DFT results

- RuO2 (P42/mnm), neutral C interstitial, 24-atom cell: DFT (LDA) density of states N(E) averaged over approximately EF ± 0.4 eV 0.494 states/eV per atom
- (11-20) germanium carbide surface (No. 166), 9.8 Å thick film: DFT-PBE E_vac − EF 4.50 eV
- potassium tetrachloropalladate(II) (No. 123), Sr_{K} center, +0.75% biaxial strain in the (001) plane, 1/8 doping: LAK (remark: doubtful) net spin magnetic moment per cell 1 Bohr magnetons
- yttrium monoselenide (No. 139), I_{Se} center, -2.4% biaxial strain in the (001) plane, 1/16 doping: DFT-r2SCAN density of states N(E) averaged over approximately EF ± 0.4 eV 0.463 states/eV per atom
- (11-20) ordered ZnS0.5Se0.5 surface (No. 156), 7.8 Å thick film: DFT-PBEsol average distance from each atom to its closest neighbor 2.302 angstrom, slab thickness between the outermost nuclei 6.392 angstrom, minimum nearest-neighbour distance 2.241 angstrom
- SnGeSb4Te8 (P2/m): DFT (LDA) (remark: doubtful: it includes the strain energy of another functional's geometry) ΔHf -0.11 eV per atom
- ZrSiO4 (F-43m), (110) surface, 5.8 Å film: DFT-PBE IP 5.29 eV
- A15 Ta3Sn, In_{Sn} center, with 25% indium: WC (remark: doubtful) density of states N(E) averaged over approximately EF ± 0.4 eV 1.022 states/eV per atom
- VTaNbC3 (vanadium tantalum niobium carbide) (No. 156), Zr_{Nb} center, 1/4 substitution: DFT (LDA) (remark: doubtful: the cells may differ in a second way, such as a distortion that only some of them made, so their differences needn't come from the stated change) density of states N(E) averaged over approximately EF ± 0.4 eV 0.369 states/eV per atom
- ordered PbSe0.25S0.75 (No. 221): DFT-r2SCAN θD^el 221.0 K
- Zr4Al2CN (No. 164), Al_{i}^0 center, 32-atom host supercell: DFT-PBE density of states N(E) averaged over approximately EF ± 0.4 eV 0.369 states/eV per atom
- Mg3Sn intermetallic, (0001)-oriented slab, thickness: approx. 10 Å: DFT-PBEsol E_vac − EF 3.69 eV
- (010) ordered Ge0.5Si0.5O2 surface (No. 7), 21.4 Å thick film: WC (remark: doubtful: it includes the strain energy of another functional's geometry) surface energy σ 1.48 J m-2
- Sn2S3Se (Cm), sheet, 2 layers: HSE06@PBE theoretical Eg (direct) 1.835 eV
- MnP-type NiSi (Pnma): PET-OMAD-S (machine-learned potential) mean atomic volume 11.8 Å³/atom; vs lab value: volume 12.10 Å³/atom (diffraction)
- Co3Pd intermetallic (No. 47): MEAM (force field) softest optical mode frequency at q = 0 (negative if unstable) 132.2 cm⁻¹
- LiCa2Mg (Fm-3m): DFT-PBE density of states N(E) averaged over approximately EF ± 0.2 eV 1.101 states/eV per atom, average electron speed at the Fermi level 4.399 10⁵ m/s
- Cr2SOBr2, 2D slab: DFT-HSE06 net spin moment 1.00 μB per atom
- (10-10) hexagonal cadmium telluride surface, 11.9 Å thick film: PW91 IP 5.33 eV; vs lab value: CdTe (F-43m): ionisation energy 5.8 eV
- YIn2Cu3O6 (C2/m), (010) surface, 15.2 Å film: DFT-PBEsol surface energy σ 0.87 J m-2
- InGa2Sb3 (indium gallium antimonide) (No. 44), (010) face, 6.7 Å thick film: DFT-PBE IP 4.58 eV
- TaWS2Te2 (No. 8): vdW-DF-cx ΔHf -0.61 eV per atom
- Sc5GaN6 (scandium gallium nitride) (No. 12): DFT-PBE (remark: doubtful: the gap is so narrow that the bands may be inverted) orientationally averaged effective hole mass (harmonic average) 0.358 mₑ
- WMoGe2Si2 (Cm), (010) surface, 4.9 Å film: PET-OMat-S (machine-learned potential) surface energy σ 2.02 J m-2